formula & symmetry & system & theory & remark & theoretical minimum direct energy gap [eV] & experiment \\
\hline
In4GaAlN6 & Cm & -1.2% [100] uniaxial strain & HSE06@PBE & - & 1.592 & - \\
Br$_2$CdCl$_2$Hg & P2$_1$/m & [010] axis strained uniaxially by +1.6% & HSE06@PBE & - & 3.193 & - \\
GeIn$_2$O$_7$Si & Cm & under biaxial strain of -3% in the (001) plane & HSE06@PBE & - & 4.577 & - \\
ordered SnS$_{1.25}$Se$_{0.75}$ & Cm & - & HSE06@PBE & - & 1.181 & SnS1.25Se0.75 (alloy, P-3m1): optical gap 1.71 eV (300 K, piezoreflectance) \\
GaN$_6$Sc$_4$Y & P4mm & at 9 GPa & PBE & doubtful: the gap is so narrow that the bands may be crossed or inverted & 0.026 & - \\
GeO$_8$Zr$_3$ & C2/m & - & vdW-DF2 & - & 1.606 & - \\
NaTe$_2$Yb & R-3m & - & PBEsol & 4f levels left out & 2.251 & - \\
LaPbAlHfO6 & F-43m & - & HSE03 & - & 4.560 & - \\